PBEsol predicts that rock-salt PbTe [No. 225] has a volume of 33.4 Å3/atom. Measurements on it find a volume of 29.18 Å³/atom (diffraction).
EAM (force field) gives the Fe-Ni compound Fe<sub>3</sub>Ni<sub>4</sub> [No. 12] a volume of 10.7 Å3/atom.
PBEsol predicts that LiAgCS<sub>3</sub> [No. 9] has a volume of 17.9 Å3/atom.
EAM (force field) predicts that the Ag-Pt compound Ag<sub>3</sub>Pt [No. 221] (under biaxial strain of +1.5% in the (001) plane) has a volume of 16.1 Å3/atom.